Computed values

Q: What does hybrid DFT (HSE06) give for Ca$_2$Ta$_2$O$_7$ (space group Fd$\bar{3}$m, #227) (uniaxially strained by -1% along [110])?
A: The V/N is 12.9 Å^3/atom.
When unstrained Ca2Ta2O7 (Fd-3m) is measured, the volume is 12.67 Å³/atom (diffraction).

Task: estimate the rVV10 result for TaSe$_5$ (space group Cmcm, #63) (-0.5% equibiaxial strain in (100)).
Answer: V/N 25.5 Å^3/atom

Task: estimate the DFT-PBEsol result for CuZr (space group Cm) (-1.5% uniaxial strain along [001]).
Answer: V/N 16.9 Å^3/atom

Q: What does SCAN give for Cr$_3$Al$_4$ (space group I4/mmm, #139) (-1.6% equibiaxial strain in (001))?
A: The V/N is 13.1 Å^3/atom.

Q: What does rev-vdW-DF2 give for HfZrPdS6 (space group P1) (-1% biaxial strain in the (010) plane)?
A: The V/N is 20.2 Å^3/atom.

Task: estimate the DFT (r2SCAN) result for Rb$_4$Te$_3$Se (space group Pm, #6).
Answer: V/N 38.9 Å^3/atom

Task: estimate the DFT-PBEsol result for Co$_2$NiAg (space group P2$_1$/m, #11).
Answer: V/N 12.1 Å^3/atom

Q: What does rVV10 give for C4H3N3 (space group Pc)?
A: The V/N is 10.4 Å^3/atom.
Experimentally, C4H3N3 (Pc) has a volume of 10.74 Å³/atom (158 K, diffraction).